Simulation summary

formula & symmetry & case & theory & remark & result & experiment \\
\hline
Cs$_2$BiF$_6$ & P$\bar{3}$m1 & - & vdW-DF3-opt1 & doubtful: the average over energy may be far from the value at the Fermi level itself, and can even change the other way & density of states within about 0.2 eV of the Fermi energy 0.568 states/eV per atom & - \\
TiP$_2$O$_6$F$_2$ & P$\bar{3}$m1 & freestanding sheet, 1-layer & mTASK & - & average electron effective mass 1.14 mₑ & - \\
MgCd$_2$S$_3$ & Cm & - & r²SCAN & - & unit-cell parameter a 15.13 Å; b-axis length 4.117 Å; lattice parameter c 9.764 Å & - \\
VPt3Se5Te3 & P3m1 & - & HSE03 & - & maximum spin magnetic moment on a single atom 2.111 Bohr magnetons & - \\
WTiC$_2$ & Pmm2 & Ta-on-Ti substitution, 1/8 substitution & LDA & - & density of states within about 0.4 eV of the Fermi energy 0.712 states/eV per atom & - \\
CuAuSn(110) & F$\bar{4}$3m & thickness t = 6.4 Å & TM & - & work function Φ 4.5 eV & - \\
MgS & P63mc & - & PBEsol & - & atomic volume 23 Å³/atom & MgS (Fm-3m): volume 17.61 Å³/atom (diffraction) \\
In$_2$S$_3$ & Cm & freestanding sheet, 2 ML & rVV10 & - & cleaving energy 0.4 J m⁻² & - \\
delafossite AgInO$_2$(10$\bar{1}$0) & - & thickness t = 4.7 Å & WC & doubtful: it includes the strain energy of another functional's geometry & γ$_{surf}$ 1.6 J m⁻² & - \\
ordered In$_{0.25}$Ga$_{0.25}$Al$_{0.5}$P & P222$_1$ & Zn-on-Ga substitution, 1/4 substitution & r²SCAN & doubtful & total spin moment m$_s$ of the cell 0.225 Bohr magnetons; maximum spin magnetic moment on a single atom 0.041 Bohr magnetons & - \\
YScAgCu & P4mm & (110) surface, 4.8 Å film & HSEsol & - & density of states within about 0.2 eV of the Fermi energy 0.767 states/eV per atom & - \\
KPb$_2$C$_2$O$_6$F & P6$_3$/mmc & - & HSE06+D3 & - & calculated direct band gap 4.774 eV; hole effective mass (harmonic mean over directions) 0.936 mₑ & band gap 3.9 eV (UV-vis absorption edge) \\
Ti$_5$Ta$_3$C$_4$ & R3m & neutral vacancy on the C sublattice (next to 2 Ta and 4 Ti), relative to the pure elements, supercell of 24 atoms & r²SCAN & - & defect formation energy 2.9 eV & - \\
Pd7Al3 & C2/m & (110) surface, 15.4 Å film & r2SCAN+D3(BJ) & - & work function Φ 4.6 eV & - \\
Li2MgZnN2 & R3m & (11-20) surface, 6.9 Å film & r²SCAN & - & γ$_{surf}$ 1.2 J m⁻² & - \\
CaInAs(110) & P4/nmm & thickness t = 11.7 Å & PET-OMAD-S (machine-learned potential) & - & γ$_{surf}$ 0.4 J m⁻² & - \\